Computed values

1. cubic boron nitride: hybrid DFT (HSE06) theoretical E$_g$ (direct) 10.56 eV [measured: BN (hexagonal (h-BN), P63/mmc): smallest direct gap = 6.45 eV (film, doped, 300 K, photocurrent excitation spectroscopy)]
2. rhombohedral sodium niobium oxide [R3c], -0.75% strain applied along the [0001] axis: DFT (PBE) cell parameter a 5.550 Å, length of lattice vector c 13.79 Å, mass density 4.438 g/cm³, mean nearest-neighbour distance 2.003 Å, shortest O–neighbor distance in the first coordination shell 1.893 Å, largest O–ligand distance in the first coordination shell 1.893 Å [measured: unstrained NaNbO3 (R3c): a = 5.481, c = 13.685 Å (12 K, neutron powder diffraction); unstrained NaNbO3 (orthorhombic, Pbcm): density = 4.55 g/cm³]
3. ZrNBr, sheet: revPBE IP 6.11 eV
4. monoclinic HfO2 [P21/c]: DFT (PBEsol) average Hf-site bond length (7 nearest neighbors) 2.131 Å